Calculations on CuCm3SnS7 [P63] with r²SCAN yield a heat of formation of -1.60 eV per atom.

Calculations on Mn2O2(CN2) [C2/m] with r²SCAN yield a heat of formation of -0.94 eV per atom.

With r²SCAN, we obtain for NaLiCa2F6 [R3] a heat of formation of -3.69 eV per atom.

Calculations on γ-glycine (C2H5O2N) [P31] with r2SCAN+rVV10 yield a heat of formation of -0.64 eV per atom. In experiments on C2H5O2N (P31), the formation enthalpy is -528.6 kJ/mol, or -0.5479 eV/atom (298.15 K, Active Thermochemical Tables evaluation).